Computed values

r²SCAN gives RhSbTe in P2_13, #198 a crystal density of 8.73 g/cm³, an energy relative to competing phases of -59 meV/atom and a cohesion energy of 3.97 eV atom⁻¹. In the lab, RhSbTe (pyrite type) shows a density of 8.96 g/cm³ (298 K, X-ray density).
anisotropic Eliashberg theory in PBEsol predicts that TlBi2 in P6/mmm has a superconducting transition temperature from anisotropic Eliashberg theory of 4.7 K. When it is measured, the superconducting temperature is 6.2 K (by resistivity, magnetisation and heat capacity, on a polycrystal).
r²SCAN predicts that CsGaGe28P4 in F-43m, #216 (temperature: 300) has a phonon thermal conductivity κph in the direction where it is highest, from the Boltzmann equation with r2SCAN at 300 K of 6.11 W/mK, an isotope-pure κph at T = 300 K, averaged over directions (BTE, r2SCAN) of 6.43 W/mK, a r2SCAN BTE 4ph share of heat-carrying phonon scattering at T = 300 K of 11.4 %, a r2SCAN BTE mean free path Λ50 at 50% thermal conductivity accumulation at 300 K of 106.4 nm, a κ_lat along the a axis at 300 K from the phonon Boltzmann equation in r2SCAN of 6.11 W/mK and a lattice thermal cond. κ_latt ∥ b (T = 300 K, r2SCAN, Boltzmann eq.) of 6.11 W/mK.
r2SCAN+D4 predicts that Bi3Sb4 in R-3m, #166 has a maximum directional plasma frequency ωp,max of 10.11 eV, a ρλ product of 7.7 10⁻¹⁶ Ω m², a ρ × λ (best axis) of 7.6 10⁻¹⁶ Ω m² and a highest ρλ among the transport axes of 8.1 10⁻¹⁶ Ω m².